Task: estimate the GGA-PBE result for Li2Ag4ZnPb (R-3m).
Answer: computed band-gap energy 0.00 eV

Q: What does optB88-vdW give for ZrSiO4 (P-3m1)?
A: The cell volume per atom is 23.1 Å3/atom.
Experimentally, ZrSiO4 (I41/amd) has a volume of 10.94 Å³/atom (diffraction).

Task: estimate the GGA-PBEsol result for Pt4Au3Ag2Sn3 (P-3m1) (at 6 GPa).
Answer: volumetric change -3.652 %

Task: estimate the CHGNet 0.3.0 (machine-learned potential) result for cubic SrSnO3 (Pm-3m).
Answer: lowest Γ-point phonon frequency excluding acoustic modes (imaginary reported as negative) -71.05 cm⁻¹

Q: What does GGA-PBEsol give for Be2YNbSi2 (P-3m1) (+2% biaxial strain in the (0001) plane)?
A: The cell volume per atom is 15.0 Å3/atom.

Task: estimate the WC result for GeSiO4 (I-4) (-1% biaxial strain in the (001) plane).
Answer: cell volume per atom 14.4 Å3/atom

Task: estimate the PET-OMat-S (machine-learned potential) result for Sc3HfRu8 (R3m).
Answer: formation energy per atom -0.34 eV/atom

Q: What does GGA-PBE give for TiNbAlC (P-3m1) (+2.4% uniaxial strain along [1-100])?
A: The cell volume per atom is 14.6 Å3/atom.